Measurements on undoped B3Si (Imma) find a band gap of 2.0 eV (diffuse reflectance). Calculations on a Ni atom occupying a Si lattice site (site 1 of 2) in β-B3Si (1 out of 8) with r2SCAN+rVV10 yield a computed widest gap near the Fermi level of 0.225 eV and a computed gap between filled and empty levels of 0.225 eV.
When undoped K2ZnTe2 (Ibam) is measured, the band gap is 3.0 eV (powder, optical). With TASK, we obtain for a neutral K vacancy in monoclinic K2ZnTe2 (C2/c, #15) (30-atom simulation cell) a computed widest gap near the Fermi level of 3.289 eV and a computed gap between filled and empty levels of 0.000 eV.